Calculated properties

1. Ga3InSb2As2 (R3m, no. 160): r2SCAN+D3(BJ) atomic volume 26.8 Å³ per atom
2. Pb5STe4 (R3m, no. 160): HSE06 atomic volume 43.7 Å³ per atom
3. PtTe2 (P-3m1, no. 164): HSE06 atomic volume 25.2 Å³ per atom; vs measured: volume = 24.43 Å³/atom (diffraction)
4. MoWTeSe3 (Pm, no. 6): r2SCAN+rVV10 ρ 8.097 g/cc, ⟨d_NN⟩ 2.561 Å, unit-cell edge length a 5.815 Å, cell parameter along the b axis 3.363 Å, lattice constant c 13.52 Å, interaxial angle β in the conventional cell 90.02 degrees
5. Al4Zn3Sr2Si (P-4m2, no. 115): PBEsol (remark: without LO-TO splitting) highest-frequency Γ mode without LO–TO splitting 334 cm-1
6. Pb3SnTe4 (Pm-3m, no. 221): r2SCAN+rVV10 formation energy from the elements -0.43 eV/atom
7. AuK2Br2Cl2 (Cmmm, no. 65), -1.5% (001) biaxial strain: PBEsol (remark: without LO-TO splitting) highest-frequency Γ mode without LO–TO splitting 272 cm-1
8. PdNiGe (P4/nmm), +1.5% uniaxial strain along [110]: LDA electronic density of states near the Fermi level (within about 0.2 eV) 0.161 states/eV per atom, energy difference ΔE with respect to the unstrained lattice 1.978 meV atom⁻¹, σ_uniaxial (tensile > 0) 3.194 GPa
9. PtBaRb2O4 (I-4m2, no. 119): PBEsol atomic volume 18.1 Å³ per atom
10. zinc blende SnC: r²SCAN atomic volume 16.1 Å³ per atom
11. RhClBr2 (C2/m): r2SCAN+D3(BJ) electron effective mass m* 1.23 m_e
12. wurtzite ZnS (P63mc): PET-OMat-S (machine-learned potential) atomic volume 20.2 Å³ per atom; vs measured: volume = 19.81 Å³/atom (diffraction)